When CaO₁₂PbSb₄ in P3̄1m (-2% uniaxial strain along [1-100]) is calculated with DFT-PBEsol, the a-axis length is 5.216 angstrom, the c is 10.46 angstrom, the ρ is 6.157 g/cm3, the average nearest-neighbour interatomic distance is 2.042 angstrom, the shortest bond length from Ca to its first coordination sphere is 2.386 angstrom and the longest Ca–neighbour distance in the first coordination sphere is 2.404 angstrom.
Measurements on Cu2O (Pn-3m) find a band gap of 2.0 eV (bulk). We ran HSE06+D3(BJ) on Cu₂O in Pn3̄m and found that its calculated smallest direct gap is 2.125 eV.
We ran rev-vdW-DF2 on PtReS₄ in P2/m (on the lattice of PtReSe4) and found that its calculated band gap is 0.0 eV.
As measured, CrN (Fm-3m) has a volume of 8.92 Å³/atom (diffraction). We ran revPBE on rocksalt CrN in Fm3̄m (remark: not the ground state) and found that its cell volume per atom is 9 A^3/atom.
Measurements on AlAs (zinc blende, F-43m) find a highest zone-centre phonon of 363 cm⁻¹ (Raman). We ran PET-MAD-S 1.6 (machine-learned potential) on WZ AlAs (remark: without LO-TO splitting) and found that its highest-frequency Γ mode without LO–TO splitting is 367 cm-1.
When AlIn₂O₆Sc in P6̄m2 is calculated with GW (G0W0 from PBE), the calculated smallest direct gap is 3.703 eV.
We ran DFT-PBEsol on Hf₃N₈Si₃ in R3 (+1.12% shear strain between [0001] and [1-100]) and found that its average electron effective mass is 1.00 m_0.
When YAl3O6 in C2/m (-1.2% biaxial strain in the (001) plane) is calculated with DFT-r2SCAN, the cell volume per atom is 11 A^3/atom.
We ran optB88-vdW on BiKO₆Zr₂ in P4/mmm (remark: doubtful) and found that its reciprocal of the direction-averaged inverse hole effective mass is 1.836 m_0.
When TaSbO5 in I4mm is calculated with DFT-PBE (remark: doubtful), the reciprocal of the direction-averaged inverse hole effective mass is 1.492 m_0.
When NbO₄Y in P4̄m2 is calculated with vdW-DF (remark: doubtful), the average electron effective mass is 0.65 m_0.
We ran DFT-HSE06 on Pb2GeSiO8 in Cmm2 (+1.5% biaxial strain in the (010) plane, other dimensions held) and found that its calculated smallest direct gap is 0.902 eV.
When Ge₂Pb₃Si in P3m1 is calculated with DFT-PBE, the cell volume per atom is 33 A^3/atom.
We ran PBE+U on F₄MnO₂V in P3₁ and found that its formation energy is -2.6 eV/atom.
We ran SevenNet-l3i5 (machine-learned potential) on Ho₃LaN₄ in Pm3̄m and found that its modulus of rigidity (Hill average) is 90.19 GPa, its VRH-averaged elastic modulus E is 225.6 GPa, its elastic stiffness coefficient c11 is 254.5 GPa, its elastic stiffness coefficient c12 is 98.70 GPa and its elastic stiffness coefficient c44 is 99.44 GPa.
We ran DFT-PBEsol on CN₃Ta₂W₂ in Imm2 (+1.2% uniaxial strain along [100]) and found that its calculated band gap is 0.0 eV.